Compound; Symmetry; System; measured; Functional; Remark; Result
Mg2GeO4; Fd-3m; at 2.5 GPa; Mg2GeO4 (Fd-3m) at ambient pressure: volume 10.01 Å³/atom (diffraction); r²SCAN; -; volume per atom 10 Å³/atom
CH3N3O2S; P-1; -; volume 11.45 Å³/atom (120 K, diffraction); r2SCAN+D3(BJ)-ATM; -; volume per atom 11 Å³/atom
alpha-Ga2O3; R-3c; +1.2% biaxial strain in the (10-10) plane; Ga2O3 (alpha (corundum, rhombohedral), R-3c): electron mass 0.316 m_e (film, along c, infrared ellipsometry); PBEsol; -; CBM effective mass 0.22 m0
CrGaF6; R-3; -; -; PBEsol+U; -; magnetic moment 0.4 μ_B/atom
ScCsH2P2O8; #14; +4.5% strain applied along the [100] axis; -; r2SCAN+D3(BJ); -; "energy difference ΔE with respect to the unstrained lattice 7.214 meV per atom; uniaxial stress (+ tensile, − compressive) 4.157 GPa"
double perovskite WCa3O6; -; (100)-plane biaxial strain: +1%; -; PBEsol; -; "energy difference ΔE with respect to the unstrained lattice 1.691 meV per atom; average of the two in-plane principal stresses (tension taken as positive) 2.359 GPa"
CsH3Cu2S2O10; C2/m; -; -; r²SCAN; -; volume per atom 13 Å³/atom
HfAgCuAl; F-43m; -; -; MS1; -; volume per atom 16 Å³/atom
Fe5CoGa2 intermetallic; #55; -; -; PBEsol; -; volume per atom 12 Å³/atom
Zr6NiBi2 intermetallic; #189; -; -; r2SCAN+rVV10; -; D(E) averaged from about 0.2 eV below to about 0.2 eV above EF 0.692 states/eV per atom
double perovskite La2MgGeO6; -; under biaxial strain of -3% in the (0001) plane, other dimensions fixed; -; PBEsol; -; CBM effective mass 1.17 m0
Ti3Co5Al4 intermetallic; #25; (010)-plane biaxial strain: +3%; -; EAM (force field); doubtful: it relaxed to a cell whose proportions differ from the given one's by over 8%; volume per atom 15 Å³/atom
CuBSSe; Cc; +1.6% biaxial strain in the (100) plane; -; r²SCAN; -; volume per atom 16 Å³/atom
Al5Sb3Se3; #25; +0.8% strain applied along the [010] axis; -; HLE17; -; computed VBM–CBM gap 1.4 eV
Tl2MnSnTe4 (thallium manganese tin telluride); #121; under biaxial strain of +2% in the (001) plane, other dimensions fixed; -; PBEsol+DMFT; -; "largest screened d-shell local moment in the paramagnetic phase 4.805 Bohr magnetons; maximum equal-time d-shell moment 4.826 Bohr magnetons"
chalcopyrite-type CuPN2; -; -; -; HSE06; -; computed VBM–CBM gap 3.4 eV